First-principles data

compound & space group & case & experimental value & theory & remark & result \\
\hline
InAl$_{2}$Sb$_{3}$ & Pm, no. 6 & neutral missing In atom (site 1 of 2), supercell of 24 atoms & - & HSE & - & calculated widest gap near the Fermi level 0.965 eV; calculated gap between filled and empty levels 0.000 eV \\
keatite (SiO$_{2}$) & P4$_{3}$2$_{1}$2, no. 96 & Ir substituting for Si (site 1 of 2), substitution level 1/12 & undoped SiO2 (phase not stated): band gap 9.0 eV (indirect) & TM & doubtful: the run may have ended in a false, metastable or unconverged electronic or spin state & calculated widest gap near the Fermi level 1.078 eV; calculated gap between filled and empty levels 0.732 eV \\
Cd$_{4}$Zn$_{3}$S$_{4}$Se$_{3}$ & R3m, no. 160 & neutral Zn interstitial, supercell of 42 atoms & - & HISS & doubtful & calculated widest gap near the Fermi level 1.024 eV \\
4H-SnS2 & P63mc & Hf substituting for Sn, 12.5% Hf & undoped SnS2 (4-layer polytype, P63mc): band gap 2.22 eV (optical absorption) & EV93 & - & calculated widest gap near the Fermi level 1.159 eV; calculated gap between filled and empty levels 1.159 eV \\
tetragonal PbTiO$_{3}$ & - & - & - & r²SCAN0 & - & calculated widest gap near the Fermi level 4.081 eV; calculated gap between filled and empty levels 4.081 eV \\
Mg$_{2}$TeO$_{5}$ & C2/c, no. 15 & - & - & GGA-PBEsol & - & calculated widest gap near the Fermi level 2.429 eV; calculated gap between filled and empty levels 2.429 eV \\
GeS2O8 & C2/m & - & - & DD-RSH-CAM & - & calculated widest gap near the Fermi level 8.917 eV; calculated gap between filled and empty levels 8.917 eV \\
2H-YCuO$_{2}$ & - & Mn substituting for Cu, substitution level 1/8 & undoped YCuO2 (phase not stated): optical gap 3.5 eV & HSE & - & calculated widest gap near the Fermi level 1.463 eV; calculated gap between filled and empty levels 1.430 eV; net spin moment of the cell 4 μB; largest spin moment on one atom 3.638 μB \\
Li$_{3}$AlGa$_{2}$O$_{6}$ & C2/m, no. 12 & neutral Ga antisite on the Li site (site 2 of 2), supercell of 36 atoms & - & HSE & - & calculated widest gap near the Fermi level 3.904 eV; calculated gap between filled and empty levels 2.521 eV \\
BaMgTe2O7 & Ama2 & As substituting for O (site 1 of 5), 1 in 28 & - & evGW0@r²SCAN & - & calculated widest gap near the Fermi level 2.246 eV; calculated gap between filled and empty levels 2.246 eV \\
Cs$_{2}$GeP$_{2}$ & Ibam, no. 72 & - & - & HISS & - & calculated widest gap near the Fermi level 2.198 eV; calculated gap between filled and empty levels 2.198 eV \\
Ga$_{3}$Al$_{2}$PAs$_{4}$ & Cm, no. 8 & - & - & HSE & - & calculated widest gap near the Fermi level 1.964 eV; calculated gap between filled and empty levels 1.964 eV \\
Pb$_{2}$STe & R3m, no. 160 & Sn substituting for Pb (7-fold site), substitution level 1/14 & - & HISS & - & calculated widest gap near the Fermi level 1.466 eV; calculated gap between filled and empty levels 1.466 eV \\
Hf$_{4}$SnS$_{7}$Se$_{3}$ & P3m1, no. 156 & - & - & DD-r²SCANH & - & calculated widest gap near the Fermi level 1.452 eV; calculated gap between filled and empty levels 1.452 eV \\
post-perovskite MgGeO$_{3}$ & - & Ta substituting for Mg, substitution level 1/6 & undoped MgGeO3 (Pbca): optical gap 5.68 eV (polycrystal, 295 K, diffuse reflectance) & HSE & doubtful: a hybrid seldom loses a moment, so this one has probably kept a false state from its start & calculated widest gap near the Fermi level 1.471 eV; calculated gap between filled and empty levels 0.000 eV; net spin moment of the cell 0.000 μB; largest spin moment on one atom 0.000 μB \\
Ga$_{4}$AlAsSb$_{4}$ & Cm, no. 8 & - & - & OFR2 & - & calculated widest gap near the Fermi level 0.310 eV; calculated gap between filled and empty levels 0.310 eV \\
Ga$_{5}$Al$_{2}$As$_{7}$ & Imm2, no. 44 & Zn substituting for Ga (site 3 of 3), substitution level 1/10 & - & WC & - & calculated widest gap near the Fermi level 0.700 eV; calculated gap between filled and empty levels 0.000 eV \\
BaTa$_{2}$O$_{6}$ & C2/m, no. 12 & - & BaTa2O6 (orthorhombic): band gap 4.1 eV & HSE & - & calculated widest gap near the Fermi level 5.623 eV; calculated gap between filled and empty levels 5.623 eV \\
Cd$_{4}$ZnS$_{4}$Te & Cm, no. 8 & - & - & HSE & doubtful & calculated widest gap near the Fermi level 0.555 eV \\
AuSnInSe$_{3}$ & Cmcm, no. 63 & Bi substituting for Sn, substitution level 1/6 & - & HSE & - & calculated widest gap near the Fermi level 0.578 eV; calculated gap between filled and empty levels 0.000 eV \\
BaMg$_{2}$S$_{3}$ & Immm, no. 71 & - & - & HSE & - & calculated widest gap near the Fermi level 2.936 eV; calculated gap between filled and empty levels 2.936 eV \\
Ag3In2GaSe6 & C2 & Cd substituting for In (site 1 of 3), 1 in 4 & - & HSE & doubtful: the k-mesh, or the interpolation on it, may be too coarse & calculated widest gap near the Fermi level 1.054 eV \\
Ga$_{6}$Al$_{9}$AsP$_{11}$Sb$_{3}$ & C2, no. 5 & - & - & r²SCAN & - & calculated widest gap near the Fermi level 1.096 eV; calculated gap between filled and empty levels 1.096 eV \\
Bi$_{2}$Sb$_{2}$STe$_{5}$ & P$\bar{1}$, no. 2 & P substituting for Sb, substitution level 1/6 & - & r²SCAN0 & - & calculated widest gap near the Fermi level 1.178 eV; calculated gap between filled and empty levels 1.178 eV \\
tetragonal scheelite BiVO$_{4}$ & I4$_{1}$/a, no. 88 & Ni substituting for Bi, substitution level 1/4 & - & RS-DDH & doubtful: the moment doesn't fit the electron count, so bands are partly filled on this k-mesh & calculated widest gap near the Fermi level 2.732 eV; calculated gap between filled and empty levels 0.000 eV; net spin moment of the cell 2.25 μB; largest spin moment on one atom 1.718 μB \\
Ca$_{2}$NCl & P6$_{3}$/mmc, no. 194 & neutral Cl antisite on the N site, supercell of 32 atoms & - & LDA & - & calculated widest gap near the Fermi level 2.125 eV; calculated gap between filled and empty levels 0.000 eV \\
TiSn$_{2}$S$_{2}$Se$_{4}$ & P$\bar{3}$m1, no. 164 & - & - & B3LYP & - & calculated widest gap near the Fermi level 1.048 eV; calculated gap between filled and empty levels 1.048 eV \\
chalcopyrite CdGeP$_{2}$ & I$\bar{4}$2d, no. 122 & Zn substituting for Ge, substitution level 1/8 & undoped CdGeP2 (chalcopyrite, I-42d): band gap 1.72 eV (298 K, direct) & HSE & - & calculated widest gap near the Fermi level 1.633 eV; calculated gap between filled and empty levels 0.000 eV \\
Fr$_{2}$PdH$_{6}$ & Fm$\bar{3}$m, no. 225 & neutral H interstitial, supercell of 36 atoms & - & HISS & - & calculated widest gap near the Fermi level 3.519 eV; calculated gap between filled and empty levels 3.519 eV; net spin moment of the cell 1 μB \\
β-WO$_{3}$ & Pbcn, no. 60 & Te substituting for W, substitution level 1/8 & WO3 (P21/c): band gap 2.8 eV (n-type) & r²SCAN & doubtful: the cells may differ in a second way, such as a distortion that only some of them made, so their differences needn't come from the stated change & calculated widest gap near the Fermi level 2.248 eV; calculated gap between filled and empty levels 2.248 eV \\
ZrSSe & Pmn21 & - & ZrSSe (P-3m1): band gap 1.46 eV (single crystal, n-type, approximate) & HSE06+D3(BJ) & - & calculated widest gap near the Fermi level 1.410 eV; calculated gap between filled and empty levels 1.410 eV \\
Au$_{3}$NbTe$_{4}$ & P$\bar{4}$3m, no. 215 & Cd substituting for Au, substitution level 1/12 & - & GGA-PBEsol & doubtful: the moment doesn't fit the electron count, so bands are partly filled on this k-mesh & calculated widest gap near the Fermi level 0.653 eV; calculated gap between filled and empty levels 0.000 eV \\